Simulation summary

Calculations on In2PSb (P-4m2, #115) with LDA yield a bulk modulus of 56 GPa.

With r2SCAN, we obtain for WGe (P-6m2, #187) a bulk modulus of 212 GPa.

Calculations on In2TeS (R-3m, #166) with PET-OMAD-S (machine-learned potential) yield a bulk modulus of 52 GPa.

Calculations on InGaSb2 (P3m1) with r2SCAN+D3(BJ) yield a bulk modulus of 49 GPa.

Calculations on BiSbSTe2 (R3m, #160) with PET-OMat-S+D3(BJ) (machine-learned potential) yield a bulk modulus of 39 GPa.

Calculations on Zn6S3Te2Se (P31m, #157) with PBE yield a bulk modulus of 55 GPa.

With SevenNet-l3i5 (machine-learned potential), we obtain for Zn3Cd2MgO6 (R3, #146) a bulk modulus of 110 GPa.

With PET-OMat-S (machine-learned potential), we obtain for rock salt germanium monosulfide (Fm-3m, #225) a bulk modulus of 64 GPa. In experiments on GeS (alpha-SnS type, Pnma), the bulk modulus is 40.7 GPa.

With MACE-MPA-0 (machine-learned potential), we obtain for GdRu3Si2 (P6/mmm) a bulk modulus of 174 GPa.

Calculations on Cd2HgS3 (P3m1) with PET-OMat-S+D3(BJ) (machine-learned potential) yield a bulk modulus of 58 GPa.

With GFN1-xTB (tight binding), we obtain for PbSi5C6 (Cm) a bulk modulus of 186 GPa.

With MACE-MPA-0 (machine-learned potential), we obtain for SnNi2Ag (Pmm2, #25) a bulk modulus of 118 GPa.

With PET-OMAD-S (machine-learned potential), we obtain for Sc4YN5 (I4/mmm) a bulk modulus of 191 GPa.

With SevenNet-l3i5 (machine-learned potential), we obtain for Li4In2PbSn (R-3m) a bulk modulus of 30 GPa.

Calculations on TaTiGe2 (R-3m, #166) with MACE-MPA-0 (machine-learned potential) yield a bulk modulus of 143 GPa.

Calculations on Al2InP3 (I-4m2, #119) with PET-OMAD-S (machine-learned potential) yield a bulk modulus of 77 GPa.

Calculations on Be3PbO4 (P-62c, #190) with MACE-MPA-0 (machine-learned potential) yield a bulk modulus of 130 GPa.

Calculations on ZnCdO2 (P4/mmm) with PBEsol yield a bulk modulus of 161 GPa.

With EAM (force field), we obtain for NiCo2Fe (P4/mmm, #123) a bulk modulus of 161 GPa.

With BLYP, we obtain for ZnCaO2 (P3m1, #156) a bulk modulus of 85 GPa.

With PBE, we obtain for InGaAlP3 (P3m1) a bulk modulus of 72 GPa.

With PBE+D3(BJ), we obtain for PtZrS4 (C2/m, #12) a bulk modulus of 37 GPa.

Calculations on SiSn (P6_3mc, #186) with LDA yield a bulk modulus of 64 GPa.

With MACE-MPA-0+D3(BJ) (machine-learned potential), we obtain for AlIn3O6 (R3, #146) a bulk modulus of 174 GPa.

Calculations on zinc blende indium antimonide (F-43m, #216) with r2SCAN yield a bulk modulus of 43 GPa. In experiments on it, the bulk modulus is 47.4 GPa (zincblende).

Calculations on rock salt lanthanum monosulfide with PBE yield a bulk modulus of 81 GPa. In experiments on it, the bulk modulus is 89 GPa (powder, synchrotron X-ray diffraction in a diamond anvil cell).

With MACE-MPA-0 (machine-learned potential), we obtain for antiperovskite PbCa3O a bulk modulus of 53 GPa.

With PET-OMAD-S (machine-learned potential), we obtain for NbAs (I41md) a bulk modulus of 155 GPa. Experiment gives it a bulk modulus of 179.6 GPa (tetragonal, powder, 300 K, high-pressure XRD).

With PW91, we obtain for zinc blende SnGe a bulk modulus of 46 GPa.

Calculations on Al2Nb5C3 (R-3m, #166) with SevenNet-l3i5 (machine-learned potential) yield a bulk modulus of 184 GPa.

Calculations on CSi7 (Pm, #6) with GFN1-xTB (tight binding) yield a bulk modulus of 93 GPa.

With PBEsol, we obtain for Ca3Ga (Fm-3m) a bulk modulus of 26 GPa.